Calculated properties

r2SCAN+D3(BJ) run on orpiment (As2S3), -1.2% strain applied along the [001] axis finished: V/N = 23.5 Å³/atom; vs experiment: unstrained As2S3 (P21/c): volume = 23.38 Å³/atom (diffraction)
r²SCAN run on MgInCoCl6 [P312] finished: electron effective mass m* = 1.98 m_e
r²SCAN run on Hg2GeSiP4 [I-4] finished: V/N = 21.8 Å³/atom
PET-OMat-S (machine-learned potential) run on FeCo8 [I4/mmm], +1% uniaxial strain along [100] finished: E(ε) − E(0) = 0.746 meV atom⁻¹, σ_uniaxial (tensile > 0) = 2.134 GPa
M06-SX run on tetragonal Rb2AgBr7 [I4/mmm, tetragonal] finished: calculated minimum direct band gap = 1.603 eV, harmonic mean of the directional hole effective masses = 0.576 m_e
GGA-PBEsol run on orthorhombic SrLi2Ni [Cmcm, orthorhombic], keeping the SrLi2Pd lattice finished: incompressibility = 22 GPa
EAM (force field) run on rhombohedral Ni2AuAl4 [R-3m, rhombohedral] (remark: without LO-TO splitting) finished: maximum zone-center phonon frequency (no LO-TO splitting) = 256 cm⁻¹
GGA-PBEsol run on rhombohedral Al7Sb5As2 [R3m, rhombohedral], (0001) plane strained biaxially by -1% finished: calculated minimum direct band gap = 0.519 eV
r²SCAN run on tetragonal Li4RuO4 [I4/m, tetragonal] finished: incompressibility = 80 GPa
r2SCAN+D3(BJ) run on monoclinic C4H4As8 [P2_1/c, monoclinic], at p = 2 GPa finished: distance from As to its farthest first-shell neighbor = 2.660 Å, ΔV/V0 = -11.24 %
MS0 run on orthorhombic CaYAu2Ga4 [Amm2, orthorhombic] finished: density of electronic states g(E) within roughly 0.2 eV on either side of the Fermi level = 0.226 states/eV per atom
HSE run on tetragonal Na2ScRuO6 [P4/mmm, tetragonal], P4/mmm ordered phase, 67% dissimilar pairs finished: largest on-site spin moment = 0.621 μ_B
GGA-PBEsol run on monoclinic Co6Al5Ga3 [Pm, monoclinic], Pm ordered phase, 58% dissimilar pairs finished: density of electronic states g(E) within roughly 0.4 eV on either side of the Fermi level = 0.706 states/eV per atom, total energy with respect to the Pm configuration with 75% unlike-atom pairs = 2.497 meV atom⁻¹
HSE06+D3 run on Hf3ZrS8 [R-3m], +1.2% uniaxial strain along [1-100] finished: calculated minimum direct band gap = 1.818 eV, harmonic mean of the directional hole effective masses = 0.382 m_e, E(ε) − E(0) = 1.314 meV atom⁻¹, σ_uniaxial (tensile > 0) = 1.590 GPa
MACE-MPA-0 (machine-learned potential) run on tetragonal In3Sb2As [I-4m2, tetragonal] finished: formation energy per atom = -0.15 eV per atom
HSE06@PBE run on Ba2TlPCl2 [P-6m2], +4.5% biaxial strain in the (0001) plane, other dimensions held finished: calculated minimum direct band gap = 1.090 eV